Computed values

compound & functional & remark & top optical phonon [cm-1] & lab value \\
\hline
zircon (ZrSiO4) & DFT (PBEsol) & without LO-TO splitting & 999 & highest zone-centre phonon = 1008 cm⁻¹ (zircon, tetragonal, Raman spectroscopy) \\